Computed values

Crystal; Symmetry; Case; lab value; Method; Remark; Result
orthorhombic CoPW; Pnma; -; -; DFT (PBEsol); -; "lattice constant a 5.738 Å; length of lattice vector b 3.711 Å; unit cell dimension c 6.684 Å; density 12.78 g/cm^3; average distance from each atom to its closest neighbor 2.236 Å; shortest center-to-vertex distance in the Co coordination polyhedron 2.169 Å"
Co2Cu2Al; Imm2; -1.5% uniaxial strain along [100]; -; DFT (PBEsol); doubtful; uniaxial tensile stress (negative in compression) -2.295 GPa
cubic Mn4N (tetramanganese nitride); P-43m; -; -; LAK; doubtful; mean density of states in a window of roughly ±0.2 eV centred on E_F 1.060 states/eV per atom
trigonal AgF2K; P-3m1; -; -; r2SCAN meta-GGA; -; V/N 17 A^3/atom
rhombohedral C2NbTi; R-3m; +5.4% shear, axes [1-100] and [11-20]; -; LAK; -; "mean density of states in a window of roughly ±0.2 eV centred on E_F 0.297 states/eV per atom; avg. Fermi velocity v_F 6.600 10⁵ m/s"
CsMgF3; Pm-3m; -; -; PET-OMat-S (machine-learned potential); -; V/N 15 A^3/atom
Pt2NiPdGe2Si2; Pm; +6.75% shear strain between [100] and [001]; -; DFT (PBEsol); -; "average distance from each atom to its closest neighbor 2.392 Å; shortest center-to-vertex distance in the Ge coordination polyhedron 2.365 Å; maximum first-shell Ge–neighbour separation r_max 2.655 Å"
monoclinic Hf3N8Si3; C2; at 5 GPa; -; HSE06@PBE; -; computed direct gap E_g,dir 3.030 eV
rhombohedral Ge3N8Zr3; R3; (0001) plane strained biaxially by +2%; -; r2SCAN meta-GGA; -; ε_⊥ (normal to the (0001) plane) -1.052 %
hexagonal BrCu2N2Nb; P-6m2; (10-10) plane strained biaxially by +1.5%; -; DFT-LDA; -; "unit cell dimension c 9.274 Å; density 7.119 g/cm^3; average distance from each atom to its closest neighbor 2.108 Å; shortest center-to-vertex distance in the Br coordination polyhedron 2.413 Å; maximum first-shell Br–neighbour separation r_max 2.413 Å; ε_⊥ (normal to the (10-10) plane) -1.037 %"
orthorhombic AlGa2Sb3; Imm2; +2% [100] uniaxial strain; -; DFT (PBE); -; "E_strained − E_unstrained 2.607 meV/atom; uniaxial tensile stress (negative in compression) 1.384 GPa"
HfSi4C5; I-4; -; -; r2SCAN meta-GGA; -; V/N 11 A^3/atom
rhombohedral S3Te2Zn5; R3m; -; -; Stillinger-Weber (force field); without LO-TO splitting; highest phonon wavenumber at q = 0 (without LO–TO splitting) 442 cm⁻¹
trigonal Se10Sn4Zr; P-3m1; -; -; rVV10; doubtful: the gap is so narrow that the bands may be inverted; electron effective mass 0.36 m₀
orthorhombic Cd5S3SeTe; Imm2; at 2 GPa; -; HSE06+D3(BJ); -; computed direct gap E_g,dir 1.435 eV
SnSiO4; C2221; -; -; r²SCAN+rVV10; doubtful: it includes the strain energy of another functional's geometry; ΔH_f -2.3 eV per atom
SrPbHfTiO6; Pmm2; -3.6% uniaxial strain along [100], other dimensions held; -; B3LYP; -; computed direct gap E_g,dir 4.713 eV
monoclinic AgCoCu2; P2/m; -; -; PET-OMat-S (machine-learned potential); without LO-TO splitting; highest phonon wavenumber at q = 0 (without LO–TO splitting) 252 cm⁻¹
Zr2Ge2SeO; P4mm; -; -; DFT (PBEsol); doubtful: it includes the strain energy of another functional's geometry; ΔH_f -1.2 eV per atom
cubic CsCl (cesium chloride); Pm-3m; (110) plane strained biaxially by -1.5%; CsCl (Pm-3m): highest zone-centre phonon = 101 cm⁻¹ (film, far-infrared transmission); DFT-LDA; without LO-TO splitting; highest phonon wavenumber at q = 0 (without LO–TO splitting) 128 cm⁻¹
hexagonal CsF6Mg2Rb; P-6m2; -; -; PET-MAD-S 1.6+D3(BJ) (machine-learned potential); without LO-TO splitting; highest phonon wavenumber at q = 0 (without LO–TO splitting) 608 cm⁻¹
hexagonal FeGeTa; P-62m; FM state; -; r²SCAN+rVV10; doubtful: it relaxed to a cell whose proportions differ from the given one's by over 8%; magnetization M 0.5 μB per atom
orthorhombic Br2Cl3Cs5; Cmmm; -; -; rSCAN; doubtful: it includes the strain energy of another functional's geometry; ΔH_f -2.1 eV per atom
TiNiSi; F-43m; -; -; DFT (PBEsol); -; electron effective mass 0.90 m₀